Q: What does DFT-HSE06 give for substitutional Pb on the Tl site in rubidium sodium thallium fluoride (Rb2NaTlF6) (#225) (substituted fraction x = 1/4)?
A: The theoretical electronic gap between occupied and empty levels is 1.423 eV, the total magnetization of the cell is 1 μB and the largest single-site spin moment (m_max) is 0.254 μB.

Q: What does DFT-HSE06 give for the (100) surface of sodium strontium cobalt oxide (Na2SrCoO4) (#82) (5.7 Å thick)?
A: The theoretical band gap is 2.74 eV.

Q: What does DFT-r2SCAN give for the Ir-Rh-Pt compound IrRh2Pt (#123)?
A: The DOS within ~0.2 eV of EF is 1.030 states/eV per atom and the Fermi velocity averaged over the Fermi surface is 4.916 10⁵ m/s.

Task: estimate the DFT-r2SCAN result for a neutral F vacancy in RbLiSnF6 (P312) (27-atom cell).
Answer: total magnetization of the cell 1 μB

Q: What does DFT-HSE06 give for Se substituting for O in cubic antiperovskite Ca3GeO (Pm-3m) (1 in 8)?
A: The theoretical widest band gap in the vicinity of the Fermi level is 0.626 eV and the theoretical electronic gap between occupied and empty levels is 0.626 eV.
Measurements on undoped Ca3GeO (Imma) find a band gap of 0.8 eV (powder, diffuse reflectance).

Q: What does DFT-HSE06 give for a (100) film of SrMg2PtGa (about 9 Å thick, with In for the outermost Ga)?
A: The theoretical band gap is 0.00 eV.

Task: estimate the DFT-r2SCAN result for a neutral vacancy on the Ga sublattice (9-fold site) in Mg-La-Ga compound Mg4LaGa3 (#123) (supercell of 32 atoms).
Answer: DOS within ~0.4 eV of EF 0.371 states/eV per atom

Q: What does DFT-r2SCAN give for substitutional Al on the Mg site (site 1 of 2) in Mg-La compound Mg2La (#194) (substituted fraction x = 1/24)?
A: The unit cell dimension a is 6.211 angstrom, the unit-cell parameter c is 10.07 angstrom, the ⟨d⟩ from the doped site to its 6 NNs is 3.073 angstrom and the ΔV_atom/V_atom is -1.129 %.

Q: What does DFT-PBEsol give for substitutional Cd on the Zn site in manganese zinc carbide (Mn3ZnC) (#221) (substituted fraction x = 1/7)?
A: The substitution energy is 0.54 eV.

Q: What does DFT-HSE06 give for substitutional Zn on the N site in copper(I) tetracyanoborate (CuBC4N4) (#215) (substituted fraction x = 1/16)?
A: The substitution energy is 5.20 eV.

Task: estimate the DFT-r2SCAN result for ordered In0.8Ga0.2As (100) (#82) (9.5 Å thick).
Answer: ionization energy 4.79 eV

Q: What does DFT (LDA) give for Zr3SeTe5 (#156)?
A: The DOS within ~0.4 eV of EF is 0.308 states/eV per atom.

Task: estimate the DFT-HSE06 result for the (001) surface of Eu-Ga compound EuGa (#12) (5.2 Å thick).
Answer: WF 2.57 eV

Task: estimate the mBEEF result for yttrium scandium oxide (Y7ScO12) (#6) (remark: doubtful: it includes the strain energy of another functional's geometry).
Answer: formation energy from the elements -3.77 eV atom⁻¹

Task: estimate the DFT (LDA) result for the (001) surface of Hf-Pt-Cu compound HfPt2Cu (#59) (9.6 Å thick).
Answer: theoretical band gap 0.00 eV

Q: What does SOGGA give for ordered Hg0.2Zn0.8S0.2Te0.8 (#44) (remark: doubtful: it includes the strain energy of another functional's geometry)?
A: The formation energy from the elements is -0.33 eV atom⁻¹.

Q: What does DFT-HSE06 give for substitutional Se on the Te site in beta-tellurium trioxide (substituted fraction x = 1/8)?
A: The theoretical widest band gap in the vicinity of the Fermi level is 2.667 eV and the theoretical electronic gap between occupied and empty levels is 2.667 eV.
In experiments on undoped TeO3 (VF3-type rhombohedral (phase I, beta-TeO3), R-3c), the band gap is 3.25 eV (powder).

Task: estimate the DFT (LDA) result for the (100) surface of Sr2Cu2Zn (Immm) (8.5 Å film).
Answer: WF 2.81 eV

Task: estimate the HISS result for substitutional Ga on the N site in silver tetracyanoborate (AgBC4N4) (#215) (substituted fraction x = 1/16).
Answer: theoretical widest band gap in the vicinity of the Fermi level 3.493 eV, theoretical electronic gap between occupied and empty levels 3.493 eV, total magnetization of the cell 2 μB and largest single-site spin moment (m_max) 0.810 μB

Task: estimate the DFT (LDA) result for a neutral vacancy on the Zn sublattice in ordered Hg0.75Zn0.25Se0.5Te0.5 (#160) (relative to the pure elements, supercell of 32 atoms) (remark: doubtful: it includes the strain energy of another functional's geometry).
Answer: formation energy E_f 1.72 eV

Task: estimate the DFT-r2SCAN result for substitutional Nb on the Zr site (next to 6 S) in a sheet of ordered Hf0.6Zr0.4S1.6Te0.4 (substituted fraction x = 1/4).
Answer: unit cell dimension a 3.691 angstrom, lattice parameter b 16.09 angstrom, height difference Δz between the highest and lowest atoms 4.045 angstrom, ⟨d⟩ from the doped site to its 6 NNs 2.506 angstrom and per-atom area change ΔA/A0 -1.869 %

Task: estimate the DFT-HSE06 result for potassium lithium thorium sulfide (K2Li2ThS4) (#12).
Answer: theoretical widest band gap in the vicinity of the Fermi level 3.533 eV and theoretical electronic gap between occupied and empty levels 3.533 eV

Q: What does DFT-r2SCAN give for substitutional Pt on the Rh site in yttrium rhodium silicide (Y3RhSi3) (#2) (substituted fraction x = 1/4)?
A: The DOS within ~0.4 eV of EF is 0.548 states/eV per atom.

Task: estimate the DFT (LDA) result for a neutral vacancy on the Ca sublattice in a sheet of CaO4Cl2 (relative to the pure elements, supercell of 28 atoms) (remark: doubtful: it includes the strain energy of another functional's geometry).
Answer: formation energy E_f 8.83 eV

Q: What does DFT-r2SCAN give for the (11-20) surface of scandium molybdenum carbide (ScMoC2) (#194) (4.7 Å thick)?
A: The mean nearest-neighbor separation is 1.876 angstrom, the z_max − z_min of the slab's atomic positions is 4.008 angstrom and the closest atom–atom distance is 1.358 angstrom.

Q: What does HSEsol give for a 2D sheet of niobium nickel telluride (NbNiTe5) (#63) (2-layer stack)?
A: The theoretical band gap is 0.00 eV.

Task: estimate the SevenNet-0 (machine-learned potential) result for a neutral vacancy on the Ag sublattice in Sc-Ag-In compound Sc3AgIn2 (#123) (relative to the pure elements, supercell of 24 atoms).
Answer: formation energy E_f 1.16 eV

Task: estimate the DFT-r2SCAN result for the (10-10) surface of Nb-Mo compound NbMo2 (#164) (7.8 Å thick).
Answer: surface formation energy 3.07 J/m²

Q: What does vdW-DF-C09 give for rock-salt zinc oxide (remark: doubtful: the differences between the cells may be largely numerical noise or rounding)?
A: The polycrystalline shear modulus in the Voigt-Reuss-Hill approximation is 60.93 GPa, the Hill-averaged Young's modulus is 162.6 GPa, the single-crystal elastic constant C11 is 266.4 GPa, the single-crystal elastic constant C12 is 112.4 GPa and the single-crystal elastic constant C44 is 52.07 GPa.
In the lab, ZnO (P63mc) shows a shear modulus of 45.5 GPa (single crystal, 298 K) and a Young's modulus of 125 GPa (ceramic, approximate, extrapolated to zero porosity, ultrasonic velocity).

Q: What does DFT-r2SCAN give for the (11-20) surface of barium calcium bismuth oxide (Ba2CaBiO6) (#148) (12.3 Å thick)?
A: The surface formation energy is 0.93 J/m².

Q: What does DFT-PBEsol give for the (010) surface of Cr-Ru compound CrRu5 (#8) (8.0 Å thick)?
A: The surface formation energy is 3.61 J/m².

Task: estimate the DFT-PBEsol result for substitutional Ge on the Sn site in Cu2HgSnSSe3 (#8) (substituted fraction x = 1/4).
Answer: substitution energy 0.21 eV